Calculated properties

When Ti2NbMo3 (Cmmm) (+1.2% biaxial strain in the (001) plane) is calculated with GGA-PBEsol, the atomic volume is 15.9 Å³/atom.
When Re2Cr (P-3m1) (+1.2% biaxial strain in the (10-10) plane) is calculated with GGA-PBEsol, the atomic volume is 13.9 Å³/atom.
When bismuth ruthenium oxide (Fd-3m) is calculated with SevenNet-l3i5 (machine-learned potential), the atomic volume is 12.8 Å³/atom.
When TaMo3S8 (Imm2) (-0.5% uniaxial strain along [001]) is calculated with PBE+D3(BJ), the atomic volume is 17.5 Å³/atom.
When cubic aluminium arsenide (-4.5% (001) biaxial strain) is calculated with DFT-LDA, the atomic volume is 21.5 Å³/atom. When unstrained AlAs (F-43m) is measured, the volume is 22.67 Å³/atom (diffraction).
We ran GGA-PBEsol on HgCd₅STe₅ (Cm) and found that its atomic volume is 32.6 Å³/atom.
We ran MACE-MPA-0+D3(BJ) (machine-learned potential) on BiCuAsCl (R3m) and found that its atomic volume is 26.8 Å³/atom.
When CaMg (Imma) is calculated with GGA-PBE, the atomic volume is 31.9 Å³/atom.